Calculated properties

Within DFT (PBE), a neutral Ga vacancy (site 3 of 4) in InGa4P5 [Cm] (30-atom cell) is found to have a largest spin moment on one atom of 0.109 μB. S<sub>I</sub> in K<sub>3</sub>ClI<sub>2</sub> [P-3m1, No. 164] (1 out of 8) was studied in r2SCAN meta-GGA (remark: doubtful), where its largest spin moment on one atom equals 0.797 μB. BaMn<sub>2</sub>Sb<sub>2</sub> [I4/mmm, No. 139] was studied in DFT (PBE), where its largest spin moment on one atom equals 3.627 μB. Experiment gives BaMn2Sb2 (I4/mmm) an ordered moment of 3.83 μB (tetragonal ThCr2Si2-type, single crystal, for Mn, 6 K, single-crystal neutron diffraction). FePb<sub>2</sub>TaO<sub>6</sub> [Fm-3m, No. 225] was studied in BLYP, where its largest spin moment on one atom equals 3.982 μB. When FePb2TaO6 (alloy, R3m) is measured, the ordered moment is 3.08 μB (for Fe, 10 K, neutron powder diffraction). SrCaZrRuO6 [I-4] was studied in HSE06 hybrid DFT, where its largest spin moment on one atom equals 1.173 μB. Ta<sub>Th</sub> in zircon-type thorium germanate (1 out of 6) was studied in r2SCAN meta-GGA (remark: doubtful: differences from other cells or methods may come from unequal k-meshes, smearings or other settings), where its largest spin moment on one atom equals 0.520 μB. Neutral V<sub>Ta</sub> in ScSi<sub>2</sub>TaO<sub>8</sub> [I-4m2, No. 119] (48-atom supercell) was studied in DFT-LDA, where its largest spin moment on one atom equals 0.410 μB. An isolated sheet of NdOI [P4/nmm, No. 129] (1L) was studied in r2SCAN+D3(BJ), where its largest spin moment on one atom equals 2.674 μB. A (100) slab of MgFeF<sub>4</sub> [Cmmm, No. 65] (10.0 Å thick layer) was studied in r2SCAN meta-GGA, where its largest spin moment on one atom equals 3.760 μB. MnAs<sub>2</sub>O<sub>6</sub> [P-31m, No. 162] was studied in r2SCAN meta-GGA, where its largest spin moment on one atom equals 4.588 μB. Within DFT (PBE), MnNiZn<sub>2</sub>Te<sub>4</sub> [Pmm2, No. 25] (subjected to +2% equibiaxial strain parallel to (001), a {001} plane of the underlying tetragonal lattice) (remark: doubtful: the moment doesn't fit the electron count, so bands are partly filled on this k-mesh) is found to have a largest spin moment on one atom of 4.047 μB. Neutral V<sub>Ge</sub> in ordered Ge<sub>0.25</sub>Si<sub>0.75</sub> [P-4m2, No. 115] (64-atom supercell) was studied in mBJ, where its largest spin moment on one atom equals 0.000 μB. Within r2SCAN meta-GGA, a neutral Rb vacancy in RbCaF3 [Pm-3m] (40-atom cell) (remark: doubtful: the cell's symmetry or starting geometry may have kept it from a lower structure) is found to have a largest spin moment on one atom of 0.053 μB. A (110) slab of EuZn<sub>3</sub> [Fm-3m, No. 225] (7.0 Å thick layer) was studied in PW91, where its largest spin moment on one atom equals 6.782 μB. Within PBE+U, CuAl2O4 [Fd-3m] is found to have a largest spin moment on one atom of 0.561 μB. Within SCAN, Ge<sub>2</sub>Sn<sub>6</sub>PO<sub>15</sub> [Pmm2, No. 25] is found to have a largest spin moment on one atom of 0.400 μB.